Calculated properties

Crystal; Space group; measured; Method; Remark; Result
Li2NiO2F; Immm, no. 71; -; r2SCAN+U; -; volume 8.4 A^3/atom
trirutile lithium hexafluorogermanate; -; Li2GeF6 (P321): volume 10.48 Å³/atom (diffraction); HSE06; -; volume 10.4 A^3/atom
Na4HgAs2; R-3m; -; G0W0 with the Wannier-Mott model (from r2SCAN); -; lowest G₀W₀-BSE excitation energy at Q = 0 1.83 eV
MnTcBr6; R3; -; r²SCAN; the magnetic order is undecided; "highest magnetic moment on any atom 4.44 μ_B; saturation magnetisation μ_0M_s 0.10 T; energy of the lowest non-ferromagnetic order relative to the ferromagnetic state -25 meV per magnetic atom"